Computed values

orthorhombic Ag2GeTe3 in Imm2; r²SCAN+rVV10; K_0 47 GPa
orthorhombic ScReAl in Imma; DFT (r2SCAN); K_0 158 GPa
Mn8H5 in P-4m2; DFT (r2SCAN); K_0 101 GPa
alpha-dibismuth triselenide; r²SCAN+rVV10; K_0 34 GPa [experiment: bulk modulus 53 GPa (rhombohedral tetradymite, 300 K, high-pressure powder XRD)]
monoclinic MnSb2S4; r²SCAN+rVV10; K_0 30 GPa
triclinic Ba2Y2Zn8O13 in P1; DFT (r2SCAN); K_0 109 GPa
In2SnSe4 in C2/m; r²SCAN+rVV10; K_0 46 GPa
tetragonal SmTh3Pt12 in P4/mmm; DFT (r2SCAN); K_0 187 GPa
rhombohedral Sc3AsTe2 in R-3m; r²SCAN+rVV10; K_0 78 GPa
tetragonal ordered Mg0.25Zn0.75Se in I-42m; DFT (r2SCAN); K_0 61 GPa
ferroelectric barium aluminum oxide; r²SCAN+rVV10; K_0 94 GPa
Ca7Pd2Au2 in Imm2; DFT (r2SCAN); K_0 40 GPa